Computed values

[r2SCAN meta-GGA] SrO3 [Aea2], +1.5% shear strain between [100] and [010]: calculated energy gap = 2.88 eV
[r2SCAN meta-GGA] Heusler ScPt2In: average volume per atom = 17.6 A^3/atom
[r2SCAN meta-GGA] ordered Sn0.5Ge0.5 [F-43m, cubic], biaxially strained by -1.5% in the (110) plane: average volume per atom = 28.1 A^3/atom
[vdW-DF-cx] InGaAl2Sb4 [Pmm2] (remark: doubtful): CBM effective mass = 0.12 m_e
[r2SCAN meta-GGA] NaKSe [P4/nmm, tetragonal]: calculated min. direct gap = 2.190 eV
[HISS] LaPtIn3 [I4mm, tetragonal]: calculated energy gap = 0.00 eV
[PET-OMat-S+D3(BJ) (machine-learned potential)] Ag2HgGeTe4 [I-42m, tetragonal], biaxially strained by +1.5% in the (100) plane (remark: without LO-TO splitting): highest-frequency Γ mode without LO–TO splitting = 215 1/cm
[DFT (PBEsol)] SiC3O8 [C2, monoclinic]: mean separation ⟨d⟩ between silicon and its 4 closest neighbors = 1.633 Å, mean separation ⟨d⟩ between carbon and its 4 closest neighbors = 1.400 Å
[rVV10] SnS2 [Pnnm, orthorhombic]: average volume per atom = 27.2 A^3/atom
[r2SCAN meta-GGA] MgYPdRh [F-43m, cubic]: E_form = -0.75 eV/atom
[HSE06 hybrid DFT] ordered Ga0.5Al0.5N [P2/m, monoclinic]: calculated min. direct gap = 3.845 eV
[PET-OMat-S (machine-learned potential)] purple gold (AuAl2), biaxially strained by -1% in the (111) plane: strain energy = 0.432 meV atom⁻¹, average in-plane stress (tensile positive) = -0.589 GPa
[DFT (PBEsol)] TiCuAl [Imma, orthorhombic]: E_form = -0.33 eV/atom
[PET-OMat-S (machine-learned potential)] Ni5Al3 [Cmmm]: lowest optical-branch frequency at the BZ center (negative for an imaginary mode) = 114.2 1/cm
[HSE06 hybrid DFT] ordered Hf1.5Ti0.5Pb [Fmm2, orthorhombic]: E_form = 0.01 eV/atom
[r2SCAN+D3(BJ)] CdI2-type HfS2, biaxially strained by +1.5% in the (0001) plane (remark: without LO-TO splitting): highest-frequency Γ mode without LO–TO splitting = 330 1/cm; vs measured: unstrained HfS2 (P-3m1): highest zone-centre phonon 338 cm⁻¹ (Raman at room temperature)
[vdW-DF2] Fe3Co4Ge [P4/mmm, tetragonal], at p = 8 GPa: magnetization M = 1.79 Bohr magnetons per atom
[r2SCAN meta-GGA] T′-La2CuO4 [I4/mmm], +2% biaxial strain in the (001) plane: lattice strain Δd/d0 of the (001) planes = -1.249 %
[r2SCAN meta-GGA] SnHg2MgTe4 [I-4, tetragonal]: hole effective mass (harmonic mean over directions) = 0.820 m_e
[HSE06 hybrid DFT] La2Ni2Ga [Immm, orthorhombic] (remark: doubtful: it includes the strain energy of another functional's geometry): E_form = -0.47 eV/atom
[HSE12s] PtAl4Sn [P4/mmm, tetragonal], in the PtAl4Ge lattice: calculated energy gap = 0.00 eV
[HSE06 hybrid DFT] LaGeAl [P-6m2, hexagonal]: mean density of states in a window of roughly ±0.2 eV centred on EF = 0.143 states/eV per atom
[sX-LDA] In2Al5As6Sb [R3m], -2.25% biaxial strain in the (0001) plane, other dimensions held: calculated energy gap = 0.00 eV
[HSE06+D3] COS [R3m, rhombohedral], at p = 4.5 GPa: calculated energy gap = 5.45 eV
[v2-sregTM] ordered In0.4Ga0.4Al0.2As [Imm2, orthorhombic]: calculated min. direct gap = 0.698 eV
[r2SCAN meta-GGA] TaNbCN [Imm2, orthorhombic]: electron-phonon coupling parameter = 0.867, average distance an electron travels between collisions at 300 K = 2.464 nm
[r2SCAN meta-GGA] RbCdYBrCl5 [P1]: ω_max(Γ) of the simulation cell = 258.7 1/cm, mixing energy relative to RbCdYBr6 and RbCdYCl6 in the P312 structure = -0.904 meV atom⁻¹
[DFT-LDA] Li2MoBr6 [R-3, rhombohedral] (remark: doubtful: it includes the strain energy of another functional's geometry): E_form = -1.26 eV/atom
[AM05] PtZnAgSb [F-43m, cubic]: average volume per atom = 17.4 A^3/atom
[DFT (PBEsol)] Ta2Mn2IrRh3 [Fmmm, orthorhombic]: average volume per atom = 14.0 A^3/atom
[DFT (PBEsol)] SnSi6C7 [I-4m2]: c33 = 353.1 GPa, c44 = 203.5 GPa, VRH Poisson's ratio = 0.189, theoretical Vickers hardness (Hv, empirical model) = 24.54 GPa, longitudinal wave velocity of the polycrystalline aggregate = 10.31 km/s, vt (polycrystal) = 6.381 km/s
[DFT (PBEsol)] NbSiAs [P4/nmm, tetragonal], biaxially strained by -1% in the (110) plane: resistivity ρ at 300 K = 37.0 uOhm cm; vs measured: unstrained NbSiAs (P4/nmm): resistivity 410 μΩ cm (300 K)